According to DFT-r2SCAN, the (211) face of Nb (niobium metal) (outermost layer Nb, subsurface Nb) has an electron work function of 3.81 eV. When it is measured, the work function is 4.45 eV ((211) face). According to DFT-r2SCAN, the (100) surface of NbNiGe (Pnma) (ending in half a plane of Nb over Ni) has an electron work function of 3.99 eV. According to DFT-r2SCAN, the (001) face of La2Pd3AlSi4 (P-4m2) (outermost layer a half layer of La, subsurface Pd) has an electron work function of 1.76 eV. At the DFT-r2SCAN level, the (001) face of URh2Ge2 (I4/mmm) (outermost layer Ge, subsurface 2 Rh) shows an electron work function of 4.60 eV. At the DFT-r2SCAN level, the (10-11) face of Ca9Sn3N2 (P-3m1) (outermost layer Ca, subsurface CaSn3) shows an electron work function of 3.27 eV. According to DFT-r2SCAN, the (111) surface of NdNi4Cd (F-43m) (ending in half a plane of Cd over 3 Ni) has an electron work function of 4.16 eV. According to DFT-r2SCAN, the (100) face of D03 Cu3Sn (outermost layer a half layer of Cu, subsurface CuSn) has an electron work function of 4.47 eV. At the DFT-r2SCAN level, the (001) surface of YRu2Ge2 (I4/mmm) (ending in Y over Ge) shows an electron work function of 2.51 eV. According to DFT-r2SCAN, the (221) face of cubic SRO (outermost layer a half layer of RuO2, subsurface SrO) has an electron work function of 4.18 eV. In experiments on SrRuO3 (Pnma), the work function is 5.3 eV. According to DFT-r2SCAN, the (10-11) surface of Ti2ZnC (P63/mmc) (ending in Ti over C) has an electron work function of 3.18 eV. At the DFT-r2SCAN level, the (101) face of SrAuSi3 (I4mm) (outermost layer a half layer of Si, subsurface Au) shows an electron work function of 4.54 eV. At the DFT-r2SCAN level, the (10-11) face of Zr5AlSb3 (P63/mcm) (outermost layer a half layer of Al, subsurface Zr) shows an electron work function of 3.70 eV. According to DFT-r2SCAN, the (10-10) surface of ScPtIn (P-62m) (ending in half a plane of ScPtIn over In) has an electron work function of 4.04 eV. According to DFT-r2SCAN, the (001) face of SrLa3Cr4O12 (Cm) (outermost layer SrLaO2, subsurface O) has an electron work function of 2.35 eV. At the DFT-r2SCAN level, the (115) face of Sr5Rh14B10 (Fmmm) (outermost layer Sr, subsurface 3 B) shows an electron work function of 3.12 eV. According to DFT-r2SCAN, the (111) surface of Au2ZrAl (Fm-3m) (ending in Au over Zr) has an electron work function of 4.69 eV. At the DFT-r2SCAN level, the (10-1) face of Rh3IrGe4 (Pm) (outermost layer Ge, subsurface Ge and 2 Rh) shows an electron work function of 4.84 eV. According to DFT-r2SCAN, the (01-11) surface of Ba5V5O14 (P-3m1) (ending in Ba over Ba and O) has an electron work function of 1.98 eV. According to DFT-r2SCAN, the (100) face of Cu2ZnO4 (Fd-3m) (outermost layer a half layer of Zn, subsurface 2 O) has an electron work function of 5.86 eV. According to DFT-r2SCAN, the (100) face of C15 YRh2 (outermost layer a half layer of Rh, subsurface Y) has an electron work function of 3.71 eV. According to DFT-r2SCAN, the (100) face of AuCu3-type YPt3 (outermost layer YPt, subsurface 2 Pt) has an electron work function of 3.90 eV. According to r2SCAN+rVV10, the (10-11) face of La8Ge3Se5 (R-3m) (outermost layer a half layer of La, subsurface Ge2Se2) has an electron work function of 1.71 eV. According to DFT-r2SCAN, the (11-20) surface of LaMg4Cu (P-62m) (ending in half a plane of Mg over Mg and 2 Mg) has an electron work function of 3.32 eV. According to DFT-r2SCAN, the (100) face of Ti5NbSb2 (P-4m2) (outermost layer a half layer of Ti, subsurface TiNbSb) has an electron work function of 3.48 eV.